Simulation summary

formula, space group, system, theory, remark, valence band maximum below the vacuum level [eV], experiment
GaIn5Te6, -, freestanding sheet, DFT-PBEsol, -, 5.43, -
rutile O2Ti(100), P4_2/mnm, 9.2 Å thick layer, DFT-PBEsol, -, 7.71, "O2Ti (P42/mnm): ionisation energy 7.57 eV (single crystal, (001) face, UPS work function plus XPS valence-band edge)"
chalcopyrite AlCuTe2(110), -, 8.6 Å thick layer, PBEsol+D3, -, 5.02, -
Ga6S2SeTe3, -, freestanding sheet, DFT-PBEsol, doubtful, 4.89, -
GaIn2Sb3(11-20), P3m1, 9.0 Å thick layer, DFT-PBEsol, -, 4.59, -
ordered Mg0.5Cd0.5S(11-20), P3m1, 8.2 Å thick layer, DFT-PBE, -, 6.34, -
wurtzite SiGe, P63mc, "(10-10) surface, 10.3 Å film, hydrogen-capped", PBE0@PBE, -, 5.10, -
ordered Hf0.5Zr0.5O2(010), Pc, 10.6 Å thick layer, DFT-PBE, -, 7.05, -
zinc-blende CdS, F-43m, "(110) surface, 12.4 Å film", HSEsol, -, 6.70, "CdS (phase not stated): ionisation energy 6.7 eV (single crystal, (110) face, 1x1 surface)"
Sb2SeTe2, R3m, "sheet, 2 layers", PBEsol+D3(BJ), doubtful, 4.55, -
chalcopyrite AgInTe2(110), -, 6.8 Å thick layer, DFT-r2SCAN, -, 5.47, -
InN3Sc2(001), Immm, 9.6 Å thick layer, DFT (LDA), -, 4.15, -
CdPbTe2(100), Pmn2_1, 9.1 Å thick layer, DFT-PBE, -, 5.09, -
AsGa, -, "(110)-oriented slab, approximately 8 Å thick", DFT-PBEsol, -, 5.00, -
BrInO, Pmmn, "freestanding sheet, layer count 1", rev-vdW-DF2, -, 7.27, -
MnWO4, P2/c, "(001) surface, 7.5 Å film", DFT-PBEsol, -, 5.26, -
TiS2, I-42d, "(110) surface, 9.5 Å film", DFT-PBEsol, -, 6.47, -
PbSi(11-20), P6_3mc, 8.8 Å thick layer, DFT-PBE, -, 4.60, -
In4SSe2Te, -, freestanding sheet, DFT-PBE, doubtful, 5.90, -
BrFPb(100), P4/nmm, 6.2 Å thick layer, rev-vdW-DF2, -, 5.93, -
Janus SSeSn, -, "freestanding sheet, layer count 1", PBEsol+D3(BJ), doubtful, 5.90, -
β-O5V2, -, "freestanding sheet, 2 layers thick", HSEsol, -, 9.89, -
Si(100), C2/m, H-terminated 10.4 Å slab, DFT (LDA), -, 4.97, -
Ga6SSe3Te2, -, freestanding sheet, DFT-r2SCAN, doubtful, 5.74, -